At the rev-vdW-DF2 level, SnGeSSe (space group Pm) shows a hole mass (harmonic mean over directions) of 0.331 m_e. According to DFT (PBE), NbP (space group P-6m2) has a lowest optical phonon at the zone centre (negative if imaginary) of 324.0 cm⁻¹. In experiments on BaTiO3 (perovskite), the band gap is 3.2 eV (approximate, undoped). At the GW (G0W0 from PBEsol) level, rhombohedral BaTiO3 (space group R3m) shows a computed band gap of 4.31 eV. Measurements on Cu (Fm-3m) find a volume of 11.60 Å³/atom (diffraction). According to GFN1-xTB (tight binding), bcc Cu has a volume of 14.1 Å³/atom. According to DFT (PBEsol), Nb2S5 (space group P2/m) has a mean distance from the S site to its first shell of neighbours of 2.406 Å. According to hybrid DFT (HSE06), Ga5InN6 (space group R3) has a computed band gap of 2.59 eV. According to DFT (PBEsol), Ba2ZrRuO6 (space group Fm-3m) ((001)-plane biaxial strain: -3%) has a net magnetic moment of 0.20 μB/atom. At the MACE-MPA-0 (machine-learned potential) level, Pb2TiHfO6 (space group Amm2) shows a volume of 13.9 Å³/atom. According to DFT (PBE), Nb3AlC2 (space group P6_3/mmc) has a volume of 13.5 Å³/atom. At the PET-OMat-S (machine-learned potential) level, YSc2AlN4 (space group I-4m2) (-0.75% biaxial strain in the (001) plane) shows an energy relative to the unstrained cell of 1.566 meV/atom and a mean in-plane stress, positive in tension of -2.872 GPa. At the PET-OMat-S (machine-learned potential) level, Mg3NiC4 (space group Immm) shows a lowest optical phonon at the zone centre (negative if imaginary) of 151.3 cm⁻¹. According to rev-vdW-DF2, AlB5As6 (space group Pm) ((100)-plane biaxial strain: +3%) has a computed smallest direct gap of 0.724 eV. At the PBEsol+U level, CoTa2O6 (space group C2/m) ((001)-plane biaxial strain: -2.4%) shows a net magnetic moment of 0.33 μB/atom. According to DFT-LDA, HgPbSb2Te5 (space group P3m1) has a formation energy of -0.16 eV/atom. According to DFT (PBE), Pt (space group Fm-3m) (+2.4% biaxial strain in the (111) plane, other dimensions held) (remark: doubtful: it includes the strain energy of another functional's geometry) has an energy relative to the unstrained cell of -31.54 meV/atom. According to DFT (PBE), TaMo4CN4 (space group P-6m2) has a density of states within about 0.2 eV of the Fermi level of 0.421 states/eV per atom.